{"compound": "tetragonal rutile VO2", "system": "Cr substituting for vanadium, x_Cr = 12.5%", "method": "DFT (PBEsol)", "density of states within about 0.4 eV of the Fermi level [states/eV per atom]": 0.517, "spin polarisation near the Fermi level [%]": 78.00, "net spin moment of the cell [μB]": 9.011, "largest spin moment on one atom [μB]": 2.502}
{"compound": "ordered Zr0.25Ti0.75O2", "space_group": "Pm", "system": "neutral interstitial Zr, 24-atom cell, chemical potentials of the pure elements", "method": "DFT (PBE)", "formation energy [eV]": 0.98}
{"compound": "ordered Zr0.5Ti0.5Si", "space_group": "Pmn21", "method": "DFT-LDA", "density of states within about 0.2 eV of the Fermi level [states/eV per atom]": 0.315}
{"compound": "Ga2NP", "space_group": "P3m1", "system": "C substituting for N, x_C = 25%", "method": "DFT (PBEsol)", "lattice constant a [Å]": 3.452, "lattice constant c [Å]": 5.970, "mean distance from the doped site to its 4 nearest neighbours [Å]": 2.006, "change in volume per atom [%]": -0.662}
{"compound": "rhombohedral LiNbO3(11-20) slab", "space_group": "R3c", "system": "thickness t = 5.1 Å", "method": "HSE06@PBE", "calculated band gap [eV]": 5.51, "experiment": "bulk LiNbO3 (R3c): optical gap 3.91 eV (UV absorption edge at an absorption coefficient of 20 cm-1)"}
{"compound": "ordered Sn0.5Si0.5", "space_group": "I-4m2", "method": "GFN1-xTB (tight binding)", "energy of mixing from Sn and Si in the I41/amd structure [meV/atom]": 72.40}
{"compound": "IrSi", "space_group": "P213", "method": "DFT (PBEsol)", "formation energy [eV/atom]": -0.66, "experiment": "IrSi (Pnma): formation enthalpy -134 kJ/mol (298 K)"}
{"compound": "HfZrMo2Si2", "space_group": "Pmc21", "system": "neutral interstitial O, 24-atom cell, chemical potentials of the pure elements", "method": "DFT (PBEsol)", "formation energy [eV]": -2.56}
{"compound": "fcc Co(110) slab", "system": "thickness t = 7.3 Å", "method": "DFT (PBEsol)", "work function [eV]": 4.49, "experiment": "Co (fcc, Fm-3m): work function 5 eV"}
{"compound": "zinc-blende SiGe", "space_group": "F-43m", "system": "(110) surface, 6.0 Å film, hydrogen-capped", "method": "DFT (PBE)", "ionization potential [eV]": 4.73}
{"compound": "VTaC2(10-10) slab", "space_group": "R-3m", "system": "thickness t = 5.3 Å", "method": "DFT (PBEsol)", "work function [eV]": 4.36}
{"compound": "pyrite-type PdSe2(010) slab", "system": "thickness t = 9.4 Å", "method": "revPBE", "calculated band gap [eV]": 0.00, "experiment": "bulk PdSe2 (distorted pyrite-type orthorhombic, Pbca): band gap 0.4 eV"}
{"compound": "In2AlAs2Sb", "space_group": "P3m1", "method": "DFT (PBEsol)", "lowest optical phonon at the zone centre (negative if imaginary) [cm⁻¹]": 35.37}
{"compound": "Hf3C2N(010) slab", "space_group": "Immm", "system": "thickness t = 6.8 Å", "method": "AM05", "work function [eV]": 2.99}
{"compound": "B1 HfN", "method": "DFT (PBEsol)", "density of states within about 0.4 eV of the Fermi level [states/eV per atom]": 0.301, "highest zone-centre vibration of the computed cell [cm⁻¹]": 512.9}
{"compound": "ordered Hf0.5Zr0.5N(110) slab", "space_group": "P4/mmm", "system": "thickness t = 9.1 Å", "method": "LDA (VWN)", "density of states within about 0.2 eV of the Fermi level [states/eV per atom]": 0.417}
{"compound": "RbNaHI", "space_group": "P4mm", "system": "(110) surface, 12.3 Å film", "method": "PET-OMat-S+D3(BJ) (machine-learned potential)", "surface energy [J/m2]": 0.15}
{"compound": "LaRhGe3", "space_group": "Fmm2", "system": "neutral Ge vacancy (4-fold site), under +1.2% of biaxial strain in the (110) plane (on the ordered crystal's own axes), 25-atom cell", "method": "DFT (PBEsol)", "density of states within about 0.4 eV of the Fermi level [states/eV per atom]": 0.412}
{"compound": "FeCoB2", "space_group": "Amm2", "system": "(010) surface, 8.6 Å film", "method": "DFT (PBE)", "density of states within about 0.2 eV of the Fermi level [states/eV per atom]": 0.813, "spin polarisation near the Fermi level [%]": -54.13, "largest spin moment on one atom [μB]": 2.091}
{"compound": "NbWS4", "space_group": "Pmma", "method": "DFT (PBEsol)", "density of states within about 0.4 eV of the Fermi level [states/eV per atom]": 0.482}
{"compound": "alpha-Ti3C2Si", "system": "Al substituting for Si, 1 in every 8 substituted", "method": "DFT (PBEsol)", "density of states within about 0.4 eV of the Fermi level [states/eV per atom]": 0.295}
{"compound": "3R-WS2", "space_group": "R3m", "system": "atomically thin sheet, 4-layer-thick film", "method": "HSE06@PBE", "remark": "doubtful", "electron affinity [eV]": 3.58}
{"compound": "Li2MnCl4", "space_group": "Fmmm", "system": "neutral Li-on-Mn antisite, 28-atom cell, chemical potentials of the pure elements", "method": "DFT-LDA", "remark": "doubtful: it includes the strain energy of another functional's geometry", "formation energy [eV]": -1.85}
{"compound": "matlockite (PbFCl)", "system": "neutral missing F atom, 24-atom cell, chemical potentials of the pure elements", "method": "SevenNet-l3i5 (machine-learned potential)", "remark": "doubtful", "formation energy [eV]": 4.07}